Simulation summary

Compound	Space group	Case	expt.	Functional	Remark	Result
Ta5As4	I4/m	-	-	DFT (r2SCAN)	-	bulk modulus 137 GPa
FeNiP	Pnma	-	-	DFT (r2SCAN)	-	net magnetization 0.00 μ_B/atom
Cs2CoSiO4	Cmc21	-	-	hybrid DFT (HSE06)	-	calculated lowest direct bandgap 4.29 eV; density ρ 4.57 g/cm³; formation energy ΔEcp relative to the most competing phases -29 meV/atom
Ca2Pt2Ag	Immm	-	-	DFT (r2SCAN)	-	density ρ 8.90 g/cm³; formation energy ΔEcp relative to the most competing phases -32 meV/atom; cohesive energy (E_coh) 4.50 eV atom⁻¹; density of states at the Fermi level 0.31 per eV per atom
Mg8Sn8Sb15S	C2	-	-	HSEsol	-	density ρ 4.70 g/cm³; formation energy ΔEcp relative to the most competing phases 87 meV/atom
BaFe2(PO4)2	P21/c	-	BaFe2(PO4)2 (R-3): ordered moment = 5 μB (for Fe, powder neutron diffraction)	r²SCAN+U	-	maximum local magnetic moment 3.43 Bohr magnetons; magnetisation μ0M 0.00 T; energy of the lowest non-ferromagnetic order relative to the ferromagnetic state -3 meV per magnetic atom
KNaBi2Ti4O12	Amm2	-	-	DFT (r2SCAN)	-	density ρ 5.59 g/cm³; formation energy ΔEcp relative to the most competing phases 20 meV/atom; cohesive energy (E_coh) 5.60 eV atom⁻¹
LiMg3VO5	Cm	-	-	r²SCAN+U+rVV10	-	net magnetization 0.00 μ_B/atom
tetraarsenic tetraselenide	P21/c	-	As4Se4 (amorphous): Young's modulus = 12.96 GPa	r²SCAN+rVV10	-	modulus of rigidity (G) 8 GPa; Young's modulus 21 GPa
LiPH2S2	C2/m	-	-	hybrid DFT (HSE06)	-	calculated lowest direct bandgap 3.62 eV
Ti4TaC4	I4/m	-	-	DFT (r2SCAN)	-	net magnetization 0.00 μ_B/atom
Cs3SrEu4Mo8O32	F222	-	-	DFT (r2SCAN)	-	ΔEf -2.56 eV atom⁻¹
PtCrSbO6(110) surface	P42nm	-	-	DFT (r2SCAN)	-	ionization energy 6.74 eV
Mg2GeSiN4	Pmn21	-	-	r²SCANh	-	mean atomic volume 11.0 Å³ per atom
Na2Mg3F8	C2/m	-	-	hybrid DFT (HSE06)	-	calculated electronic band gap 9.14 eV
TaV15Si8O56	R3	-	-	hybrid DFT (HSE06)	-	calculated electronic band gap 3.93 eV
wurtzite indium phosphide	-	interstitial Fe atom	-	r²SCAN+rVV10	-	single-atom iron binding energy in the host -2.53 eV; ΔV_rel(Fe_i) 7.1 Å3; difference in total cell magnetic moment (with minus without one interstitial Fe atom) 2.01 Bohr magnetons
Cu3InBi2	Cmcm	-	-	r²SCAN+rVV10	-	density ρ 10.00 g/cm³; formation energy ΔEcp relative to the most competing phases 110 meV/atom; cohesive energy (E_coh) 3.27 eV atom⁻¹; density of states at the Fermi level 0.30 per eV per atom
As2Te2S	R-3m	native As interstitial	-	the study of a defect (r²SCAN+rVV10, against HSE06's band edges)	-	defect formation energy for a midgap Fermi level, minimized over the allowed atomic chemical potentials 1.24 eV; interstitial E_f at EF = Eg/2 (elemental chemical potential) 1.23 eV
SrTiN2	P4/nmm	-	-	hybrid DFT (HSE06)	-	HSE06 hole complexity factor 2.7; smallest eigenvalue of the HSE06 hole effective mass tensor 0.46 mₑ; largest eigenvalue of the HSE06 hole effective mass tensor 2.66 mₑ; minimum vertical separation between the two highest valence bands near the VBM (HSE06) 0.00 eV; assured hole Fermi surface complexity factor (HSE06) 2.3; assured DOS mass md* for holes from HSE06 1.10 mₑ
ZrGeTe	P4/nmm	-	density = 7.51 g/cm³ (tetragonal, directly measured, not X-ray)	r²SCAN+rVV10	-	density ρ 7.07 g/cm³; cohesive energy (E_coh) 5.10 eV atom⁻¹; density of states at the Fermi level 0.177 per eV per atom
trithiazyl trifluoride(10-10) surface	R-3	-	-	r²SCAN+rVV10	-	surface energy σ 0.15 J m⁻²
AgZn2BO4	Pmn21	-	-	r²SCAN+rVV10	-	mean atomic volume 10.4 Å³ per atom
calcium orthostannate	Pbam	interstitial Be atom	-	DFT (r2SCAN)	with the framework broken	single-atom beryllium binding energy in the host -1.01 eV